Simulation summary

rhombohedral BaTiO3 [R3m] was studied in LDA, where its atomic volume equals 12.4 A^3/atom. In experiments on BaTiO3 (R3m), the volume is 12.83 Å³/atom (diffraction).
A 2D form of ordered PbS₀.₅Se₀.₅ was studied in PBEsol, where its a-axis length equals 4.250 Å, its length of lattice vector b equals 4.252 Å, its average nearest-neighbor distance equals 2.726 Å, its geometric thickness (center to center of the outermost atoms) equals 2.780 Å, its shortest Pb–neighbor distance in the first coordination shell equals 2.671 Å and its largest Pb–ligand distance in the first coordination shell equals 3.045 Å.
Within PBE, ordered Cd₀.₅Zn₀.₅S₀.₅Se₀.₅ [Pmm2, #25] is found to have an a-axis length of 4.075 Å, a length of lattice vector b of 4.123 Å, a cell length c of 5.885 Å, a density ρ of 4.850 g/cm^3, an average nearest-neighbor distance of 2.463 Å and a shortest S–neighbor distance in the first coordination shell of 2.399 Å.
Within EAM (force field), FeCoPdAu [Pmmm] is found to have a K0 of 175 GPa.
Within PBE+D3, Ga2AlAs3 [Imm2] (+1.6% uniaxial strain along [010]) is found to have a me* of 0.05 mₑ.
A sheet of BiSb5Se3Te6 (+1.5% uniaxial strain along a shortest lattice vector, other dimensions held) was studied in revPBE+D3(BJ), where its electron affinity (EA) equals 4.35 eV.
Within GLLB-SC, Hf2N2O [Cc] is found to have a calculated E_gap of 4.41 eV.
AlPd₃Ti₂Br₂ [I4̄m2, #119] (lattice parameters set to Ti₂Pd₃AlI₂ values) was studied in PBE+D3(BJ), where its mean density of states in a window of roughly ±0.2 eV centred on EF equals 0.788 states/eV per atom, its spin polarization around the Fermi energy equals 14.73 % and its maximum local spin moment equals 0.562 μ_B.
Within PBE, ScSb3Se3Te3 [Cm] (at 1 GPa) is found to have a largest Sb–ligand distance in the first coordination shell of 3.691 Å and a volume strain εV of -9.150 %.
ordered Si₀.₅Ge₀.₅O₂ [P2₁/c, #14] (under biaxial strain of +2.25% in the (001) plane, other dimensions fixed) was studied in HSE06@PBE, where its calculated minimum direct band gap equals 4.522 eV.
CoPt2NiSi2 [R3m] (at 20 GPa) was studied in r2SCAN, where its volume strain εV equals -8.104 %.
TiNiSi4 [Amm2] was studied in PBE, where its atomic volume equals 13.5 A^3/atom.
Within PBE+D3(BJ), ordered W₀.₅Mo₀.₅Se₂ [P6̄m2, #187] (+1.5% equibiaxial strain in (0001)) is found to have an εzz (z normal to the (0001) plane) of -0.576 %.
Na₆Cl₅Br [Cmmm, #65] (-1.5% equibiaxial strain in (010)) was studied in PBE0@PBE, where its calculated E_gap equals 6.90 eV.
Within rev-vdW-DF2, TaBaO₃ [Pm3̄m, #221] (+1% equibiaxial strain in (111)) is found to have a calculated E_gap of 0.00 eV.
ordered Hf₀.₅Zr₀.₅NbO₄ [P4̄m2, #115] (+3% equibiaxial strain in (001)) was studied in SevenNet-0 (machine-learned potential), where its E(ε) − E(0) equals 26.11 meV atom⁻¹ and its average in-plane stress (tensile positive) equals 12.13 GPa.
Within PBEsol, K₃ClBr₂ [P6̄m2, #187] (lattice parameters set to Tl₃ClBr₂ values) is found to have an average nearest-neighbor distance of 3.223 Å and an average nearest-neighbor distance at the 6-coordinate K site of 3.242 Å.
zinc blende InAs [F4̄3m, #216] (uniaxial strain ∥ [111]: +2%) was studied in LDA, where its lowest zone-center optical phonon frequency (negative if imaginary) equals 210.7 cm^-1.
Ge₂Sc₂STe₄ [Cm, #8] was studied in HSE03, where its calculated E_gap equals 1.30 eV.
AgLiCl₂ [I4₁/amd, #141] was studied in LDA, where its ΔHf equals -1.25 eV per atom.
ordered MgSn₀.₅Ge₀.₅O₃ [R3, #146] was studied in rigid-ion Morse (force field) (remark: without LO-TO splitting), where its highest Γ-point phonon frequency equals 847 cm^-1.
Within BKS (force field), SiO₂ [Ama2, #40] (remark: doubtful) is found to have an atomic volume of 16.9 A^3/atom. Measurements on SiO2 (P3121) find a volume of 12.58 Å³/atom (diffraction).
Within SevenNet-0 (machine-learned potential), Mo6PtAl [Pm-3] (remark: without LO-TO splitting) is found to have a highest Γ-point phonon frequency of 256 cm^-1.
Within WC, Mg₂Li [P6̄2m, #189] (remark: doubtful: it includes the strain energy of another functional's geometry) is found to have a total-energy difference E − E_P3̄m1 of -14.13 meV atom⁻¹.
Within PBEsol, CoS2 [Pa-3] (remark: doubtful) is found to have an average nearest-neighbor distance of 2.218 Å.
Pb₃CdS₂Te₂ [Cmm2, #35] was studied in PBEsol, where its ΔHf equals -0.38 eV per atom.
ordered GeS₀.₅Se₀.₅ [P2₁/m, #11] (+1.2% equibiaxial strain in (001)) was studied in rev-vdW-DF2, where its hole effective mass mh* harmonically averaged over directions equals 0.629 mₑ, its E(ε) − E(0) equals 1.684 meV atom⁻¹ and its average in-plane stress (tensile positive) equals 1.081 GPa.
chalcopyrite CuGaSe2 [I-42d] (+1.2% biaxial strain in the (001) plane) was studied in MACE-MPA-0 (machine-learned potential), where its atomic volume equals 22.9 A^3/atom. Measurements on unstrained CuGaSe2 (I-42d) find a volume of 21.76 Å³/atom (293 K, diffraction).
A 2D form of ordered W₀.₅Mo₀.₅O₃ was studied in HSE06 (remark: doubtful), where its electron affinity (EA) equals 7.95 eV.
Within PBEsol, ordered Hf₀.₅Zr₀.₅Si [P2₁/c, #14] (uniaxial strain ∥ [001]: -1.5%) is found to have a mean density of states in a window of roughly ±0.4 eV centred on EF of 0.292 states/eV per atom, an E(ε) − E(0) of 2.762 meV atom⁻¹ and a σ_uniaxial (tensile > 0) of -3.502 GPa.
ordered W₀.₅Mo₀.₅BiCl [P6̄m2, #187] was studied in LDA, where its total magnetic moment per atom equals 0.00 μ_B/atom.
Ga₂In₄P₃As₃ [Cm, #8] (uniaxial strain ∥ [001]: -1.5%) was studied in HSE06@PBE, where its calculated E_gap equals 0.99 eV.